formula; space group; case; method; remark; result; lab value
MgZrTa2O8; C2/c; -; DFT (r2SCAN); -; "highest vibration at Γ, without the longitudinal shift 847 cm⁻¹; strongest Raman line between 700 and 1400 cm⁻¹ 847 cm⁻¹; scattering efficiency of the strongest Raman line between 700 and 1400 cm⁻¹ 82.3 10⁻⁹ per cm and steradian; scattering efficiency of all the Raman lines between 700 and 1400 cm⁻¹, longitudinal ones aside 89.7 10⁻⁹ per cm and steradian; share of the strongest Raman line between 700 and 1400 cm⁻¹ in the spectrum's area 9 %"; -
MgRuGe; I4mm; -; DFT (r2SCAN); -; magnetic moment 0.00 μB per atom; -
ZnAu2Br3Cl; Ima2; -; r²SCAN, static, by perturbation theory; -; "powder's static d 2.50 pm/V; static d for like polarisations in the best direction 4.21 pm/V"; -
double perovskite Cs2AgInF6; -; -; DFT (r2SCAN); -; "electronic permittivity 2.51; lowest optical vibration at Γ 67 cm⁻¹; highest vibration at Γ, with the longitudinal shift 492 cm⁻¹"; -
KLuZrSe4; P2/m; -; DFT (r2SCAN); -; volume 30.6 Å³ per atom; -
RaPt2O4; Pnma; -; DFT (r2SCAN); -; "density 9.81 g/cm³; energy above competing phases 40 meV/atom; cohesive energy 4.75 eV/atom"; -
Pb2MgTeO6; R3; -; DFT (r2SCAN); without LO-TO splitting; highest zone-center phonon 747 cm⁻¹; Pb2MgTeO6 (Fm-3m): highest zone-centre phonon = 761 cm⁻¹ (powder, Raman)
Ti2TcH2; I4/mmm; -; phonons alone in r²SCAN, at 300 K; -; mean free path of electrons at 300 K in r2SCAN 10.0 nm; -
YOBr; P4/nmm; -; DFT (r2SCAN); -; volume 21.1 Å³ per atom; -
GeBr2; Pmn2_1; -; hybrid DFT (HSE06); -; calculated band gap 2.33 eV; -
LaIrS6; R-3; -; DFT-PBEsol; -; volume 19.0 Å³ per atom; -
PdAs2; Pnnm; -; PBEsol, quasi-harmonic to first order; -; "mean linear thermal expansion at 300 K by PBEsol 8.9 10⁻⁶/K; mean linear thermal expansion from 300 to 1000 K by PBEsol 9.5 10⁻⁶/K; mean Grüneisen parameter at 300 K by PBEsol 1.52"; -
YRh3H; Pm-3m; -; DFT (r2SCAN); -; phonon-limited resistivity at 300 K along the best direction in r2SCAN 18.73 μΩ cm; -
TiPd2Pt; I4/mmm; -; DFT-PBEsol; -; "logarithmic mean energy of the phonons that couple 16.5 meV; product of λ and the phonons' mean square energy 45 meV²"; -
Cs2AgLaCl6; Fm-3m; -; hybrid DFT (HSE06); -; calculated band gap 5.19 eV; -
CsGeBr3; P4mm; start: r²SCAN; derived from G₀W₀@r²SCAN; -; calculated mismatch between the G0W0 gap and 1.7 eV 0.18 eV; -